Computed values

## cubic Co7Cu (#225)
MACE-MPA-0 (machine-learned potential) results
longitudinal acoustic velocity (polycrystalline average): 6.079 km s⁻¹
vt (polycrystal): 3.282 km s⁻¹
θD^el: 489.7 K

## SnGeO4 (I-4)
HSE06 results
computed smallest valence-to-conduction band gap at the same k-point: 4.954 eV
median photon energy of the optical transitions: 11.50 eV

## triclinic NaC9H7O7 (#2), under uniaxial strain of -0.5% in the [001] direction
GGA-PBEsol results
remark: doubtful: two programs disagree under PBEsol
electron band mass: 6.66 m_0

## trigonal CuS2Y (#156)
HSE06 results
computed smallest valence-to-conduction band gap at the same k-point: 3.154 eV
total energy with respect to the C2/m structure: 5.95 meV per atom
hole effective mass mh* harmonically averaged over directions: 0.868 m_0

## orthorhombic BaLi4Se3 (#63)
MACE-MPA-0 (machine-learned potential) results
remark: without LO-TO splitting
highest optical phonon frequency at Γ: 404 cm⁻¹

## trigonal ordered Na0.5Li0.5TaS2 (#164)
r2SCAN+D3(BJ) results
remark: without LO-TO splitting
highest optical phonon frequency at Γ: 447 cm⁻¹

## trigonal MgO3Zn2 (#156), under uniaxial strain of +2.4% in the [11-20] direction
HSE06 results
computed smallest valence-to-conduction band gap at the same k-point: 2.764 eV
experimental value: MgO3Zn2 (alloy, P63mc): band gap 3.99 eV (film, optical transmission)

## Ca3CrO6 (R3)
MACE-MPA-0 (machine-learned potential) results
K0: 78 GPa

## cubic ordered SrTe0.75S0.25 (#221)
r²SCAN results
volume: 35.5 Å³/atom

## monoclinic C18H8O4 (#14)
revTPSS results
remark: doubtful: it includes the strain energy of another functional's geometry
heat of formation: -0.14 eV/atom

## Mo3Co2Cu3 (R32), on the lattice of Mo3Ir2Cu3
GGA-PBEsol results
computed bandgap energy: 0.00 eV

## rhombohedral BrCN (#160)
rVV10 results
hole effective mass mh* harmonically averaged over directions: 1.572 m_0

## tetragonal Au3CrPd4 (#139)
GGA-PBEsol results
heat of formation: -0.07 eV/atom

## cubic FNa3Te (#221)
LMBJ results
computed bandgap energy: 4.68 eV

## monoclinic LaO4Sr (#8)
LDA results
DOS near EF (about ±0.4 eV): 0.970 states/eV per atom

## orthorhombic NbSbTi2 (#40)
OFR2 results
remark: doubtful: it includes the strain energy of another functional's geometry
heat of formation: -0.38 eV/atom

## tetragonal MgO4Ru (#88)
SevenNet-0 (machine-learned potential) results
remark: without LO-TO splitting
highest optical phonon frequency at Γ: 794 cm⁻¹

## cubic AlCrHfRu (#216), (111) biaxial strain, ε = +1.6%
SevenNet-0 (machine-learned potential) results
volume: 15.3 Å³/atom

## monoclinic CoNiSi2Zr2 (#12), under uniaxial strain of -1.5% in the [100] direction
PET-OMat-S (machine-learned potential) results
E(ε) − E(0): 2.675 meV per atom
tension-positive uniaxial stress: -3.769 GPa

## tetragonal Ni5Ru4 (#139), constrained to the Fe4Ni5 lattice
MACE-MPA-0 (machine-learned potential) results
elastic stiffness coefficient c44: 195.3 GPa
Poisson's ratio from the Hill-averaged bulk and shear moduli: 0.325
longitudinal acoustic velocity (polycrystalline average): 7.403 km s⁻¹
vt (polycrystal): 3.770 km s⁻¹
θD^el: 558.3 K

## trigonal Ba3Fe2GeO9 (#164)
r²SCAN results
net magnetic moment μ: 0.54 Bohr magnetons per atom

## tetragonal AlGaNi2Sr (#119)
GGA-PBEsol results
heat of formation: -0.34 eV/atom

## rhombohedral C4Nb2WZr (#160)
PET-OMAD-S (machine-learned potential) results
minimum optical phonon frequency ω_min at the Γ point (imaginary modes negative): 83.59 cm⁻¹

## triclinic C36H32O4 (#2), 3 GPa
HSE06+D3(BJ) results
computed bandgap energy: 4.13 eV